Simulation summary

We ran DFT-PBE on zinc telluride (ZnTe) [F-43m, No. 216] and found that its lattice parameter along the a axis is 6.180 Å, its D_calc is 5.430 g/cm³, its ⟨dNN⟩ is 2.676 Å, its minimum first-shell distance around Te is 2.676 Å and its largest Te–ligand distance in the first coordination shell is 2.676 Å. Experimentally, it has a = 6.1 Å (300 K) and a density of 5.636 g/cm³ (cubic, single crystal, 298 K). When Li2CdSb [Fm-3m] is calculated with DFT-PBEsol, the lattice parameter along the a axis is 6.699 Å, the D_calc is 5.480 g/cm³ and the ⟨dNN⟩ is 2.901 Å. We ran DFT-PBE on elemental sodium (Na) [Im-3m, No. 229] and found that its lattice parameter along the a axis is 4.199 Å, its D_calc is 1.031 g/cm³ and its ⟨dNN⟩ is 3.636 Å. When Na (Im-3m) is measured, a = 4.291 Å (bcc) and the density is 0.971 g/cm³ (at STP). When wurtzite CuCl [P63mc] is calculated with DFT-r2SCAN, the lattice parameter along the a axis is 3.761 Å, the c is 6.279 Å, the D_calc is 4.273 g/cm³ and the ⟨dNN⟩ is 2.297 Å. Experimentally, it has a = 3.91, c = 6.42 Å (diffraction). Experimentally, CuCl (phase not stated) has a density of 4.14 g/cm³ (cubic crystals). We ran DFT-PBEsol on ZrMoN2 [P-6m2] (+3% biaxial strain in the (0001) plane) and found that its lattice parameter along the a axis is 3.026 Å, its c is 5.729 Å, its D_calc is 7.867 g/cm³, its ⟨dNN⟩ is 2.220 Å, its minimum first-shell distance around Zr is 2.344 Å and its largest Zr–ligand distance in the first coordination shell is 2.344 Å. We ran DFT-PBE on AlIn3P4 [Amm2, No. 38] (uniaxial [010] strain of -2%) and found that its lattice parameter along the a axis is 4.131 Å, its lattice parameter b is 8.096 Å, its c is 11.80 Å, its D_calc is 4.167 g/cm³, its ⟨dNN⟩ is 2.470 Å and its minimum first-shell distance around Al is 2.398 Å. We ran DFT-PBEsol on Mn3Co3Sn2 [P4mm] (remark: not the ground state) and found that its lattice parameter along the a axis is 3.823 Å, its c is 7.187 Å, its D_calc is 9.153 g/cm³ and its ⟨dNN⟩ is 2.580 Å. We ran DFT-PBE on AgCuO4 [Imma, No. 74] and found that its lattice parameter along the a axis is 5.564 Å, its lattice parameter b is 6.165 Å, its c is 9.407 Å, its D_calc is 4.845 g/cm³, its ⟨dNN⟩ is 1.954 Å and its minimum first-shell distance around O is 1.885 Å. We ran DFT (LDA) on As4In5P [I-4, No. 82] and found that its lattice parameter along the a axis is 9.465 Å, its c is 5.988 Å, its D_calc is 5.601 g/cm³, its ⟨dNN⟩ is 2.569 Å, its minimum first-shell distance around P is 2.532 Å and its largest P–ligand distance in the first coordination shell is 2.532 Å. We ran DFT-r2SCAN on cubic hafnium(IV) oxide (P = 9 GPa) and found that its lattice parameter along the a axis is 4.983 Å, its D_calc is 11.30 g/cm³, its ⟨dNN⟩ is 2.158 Å and its shortest Hf nearest-neighbor distance is 2.158 Å. Experiment gives HfO2 (cubic fluorite, Fm-3m) at ambient pressure a = 5.08 Å. Experiment gives HfO2 (fluorite, Fm-3m) at ambient pressure a density of 10.3 g/cm³ (high-temperature phase). When LaBiAl2O6 [P42/mcm] (at 4 GPa) is calculated with DFT-PBEsol, the lattice parameter along the a axis is 5.274 Å, the c is 7.572 Å, the D_calc is 7.851 g/cm³, the ⟨dNN⟩ is 2.003 Å, the minimum first-shell distance around La is 2.464 Å and the largest La–ligand distance in the first coordination shell is 2.864 Å. We ran DFT-PBEsol on B2FeNi [Pmc21, No. 26] and found that its lattice parameter along the a axis is 3.039 Å, its lattice parameter b is 3.902 Å, its c is 5.179 Å, its D_calc is 7.363 g/cm³ and its ⟨dNN⟩ is 1.950 Å.